DFT results

C26H34N4 (space group P-1) (at 1 GPa) was studied in rVV10 (remark: doubtful: the cell isn't fully relaxed), where its calculated E_g (direct) equals 1.514 eV. C7H10O5 (space group P21) was studied in rVV10, where its calculated E_g (direct) equals 4.370 eV. CsHgTlCl6 (space group P312) was studied in MVS, where its calculated E_g (direct) equals 3.450 eV. Hf2ZrTiO8 (space group P-42m) was studied in r2SCAN, where its calculated E_g (direct) equals 3.891 eV. coesite (silicon(IV) oxide) (-2.4% uniaxial strain along [001]) was studied in HSE06 (remark: doubtful: a label or description may not fit the structure that was computed), where its calculated E_g (direct) equals 7.926 eV. In the lab, unstrained SiO2 (P42/mnm) shows an optical gap of 8.75 eV (single crystal, 290 K, optical absorption threshold). C3H6N8O6 (space group P-1) (at 2 GPa) was studied in DD-r2SCANH, where its calculated E_g (direct) equals 4.433 eV. Within HSE06, MgAu2SnS4 (space group I-42m) is found to have a calculated E_g (direct) of 0.598 eV and a direction-averaged hole mass m_h (harmonic mean) of 0.269 m₀. Within DSH, C4H5N3O2 (space group P1) (+3% uniaxial strain along [100], other dimensions held) is found to have a calculated E_g (direct) of 5.271 eV. Within r2SCANh, YBiIn2O6 (space group P-6m2) is found to have a calculated E_g (direct) of 3.286 eV. Within GW (G₀W₀@r2SCAN), Na2HPSe4 (space group P1) (on the lattice of Cu2HPSe4) is found to have a calculated E_g (direct) of 2.951 eV. CdSnP2 (cadmium tin diphosphide) (space group P-4m2) was studied in HSE06, where its calculated E_g (direct) equals 0.760 eV and its median of the energy distribution of optical transitions equals 4.522 eV. As measured, CdSnP2 (chalcopyrite, I-42d) has a band gap of 1.17 eV (298 K, direct). Within HSE06, InGeP (space group P3m1) is found to have a calculated E_g (direct) of 0.751 eV.